Calculated properties

| Crystal | Space group | Case | experiment | Theory | Computed band gap [eV] |
|---|---|---|---|---|---|
| TiSnO4 | I-4m2 | superlattice, 1/1 stacking | - | r2SCAN0 | 5.02 |
| NaCuC2 | P4/mmm | -1% (110) biaxial strain | - | r2SCAN+D4 | 0.97 |
| TiSi2C3 | P63mc | - | - | DD-r2SCANH | 1.87 |
| ordered MgTe0.5S0.5 | Cm | - | - | HSE06+D3(BJ) | 2.59 |
| LaRh2In2B | P4/mmm | cell parameters taken from LaCo2In2B | - | PBEsol | 0.00 |
| beryllium nitride | P63/mmc | - | Be3N2 (Ia-3): band gap 3.8 eV (film, ellipsometry) | AK13 | 4.62 |
| Li4Sr3SnGeN6 | Cm | - | - | DD-r2SCANH | 3.62 |
| ordered Cd0.2Hg0.6Zn0.2Se | Imm2 | under 2 GPa | - | B3PW91 | 0.83 |